| crystal | space group | system | functional | remark | result | experiment |
|---|---|---|---|---|---|---|
| HgCd3S3Se | No. 156 | +2.4% shear strain between [1-100] and [11-20] | DFT (PBE) | - | energy relative to the unstrained cell 0.752 meV/atom; shear stress 0.370 GPa | - |
| P | No. 64 | at 0.5 GPa | r2SCAN+D3(BJ) | doubtful: it relaxed to a cell whose proportions differ from the given one's by over 8% | volume 19.0 Å³/atom | P (Cmce) at ambient pressure: volume = 19.03 Å³/atom (293 K, diffraction) |
| Hf2CaBaO6 | No. 123 | - | B3LYP | - | calculated smallest direct gap 5.607 eV | - |
| TaPtS4 | P2/m | - | optB88-vdW | - | volume 20.3 Å³/atom | - |
| Al3BP4 | No. 215 | - | DFT (PBE) | - | volume 18.3 Å³/atom | - |
| Y2OSe2 | No. 62 | - | DFT (PBEsol) | - | formation energy -2.55 eV/atom | - |
| NiFeP2Br2 | No. 6 | - | DFT (PBEsol) | - | shortest distance from Ni to its first shell of neighbours 2.182 Å; longest distance from Ni to its first shell of neighbours 2.448 Å | - |
| AlWN | No. 129 | - | PET-OMAD-S (machine-learned potential) | - | elastic constant C11 439.0 GPa; elastic constant C12 176.4 GPa; elastic constant C13 90.42 GPa; elastic constant C33 264.4 GPa; elastic constant C44 -20.26 GPa | - |
| cubic Laves phase Pt2Ca | - | - | SCAN | - | volume 18.0 Å³/atom | - |
| Al | Fm-3m | - | rVV10 | - | volume 16.4 Å³/atom | volume = 16.60 Å³/atom (diffraction) |
| YH | - | sheet | DFT (r2SCAN) | - | density of states within about 0.2 eV of the Fermi level 0.985 states/eV per atom | - |
| Sn | P63/mmc | - | DFT (PBE) | doubtful: it includes the strain energy of another functional's geometry | energy relative to the diamond structure 8.15 meV/atom | - |